SbTaO4 [Cmc21] | LDA | mean electronic relative permittivity: 5.671 | long-wavelength refractive index (mean over directions): 2.381 [experimental value: SbTaO4 (stibiotantalite, Pna21): refractive index = 2.457 (at 589 nm, greatest principal value)]
CsLaTe2O8 [P-3m1] | PBEsol | mean electronic relative permittivity: 2.852 | long-wavelength refractive index (mean over directions): 1.689 | birefringence (extraordinary less ordinary index): -0.035
Sr2AgAuO4 [C2/m] | PBEsol (remark: doubtful) | mean electronic relative permittivity: 9.484 | long-wavelength refractive index (mean over directions): 3.080
RbClF6 [R-3m], on the lattice of RbBrF6 | PBEsol | mean electronic relative permittivity: 2.311 | long-wavelength refractive index (mean over directions): 1.520 | birefringence (extraordinary less ordinary index): 0.032
Cs2K2H3Br [Pmmm] | PBEsol | mean electronic relative permittivity: 2.893 | long-wavelength refractive index (mean over directions): 1.701
LaScO3 [R-3] | PBEsol | mean electronic relative permittivity: 4.815 | long-wavelength refractive index (mean over directions): 2.194 | birefringence (extraordinary less ordinary index): -0.049 [experimental value: LaScO3 (Pnma): refractive index = 2.11 (film, ellipsometry at 400 nm)]
LiCuSc2Te4 [I-42m] | LDA (remark: doubtful) | mean electronic relative permittivity: 8.196 | long-wavelength refractive index (mean over directions): 2.863
CdS [P42/mnm] | PBEsol+D3(BJ) (remark: doubtful) | mean electronic relative permittivity: 5.992 | long-wavelength refractive index (mean over directions): 2.448 [experimental value: CdS (P63mc): electronic permittivity = 5.3, refractive index = 2.32]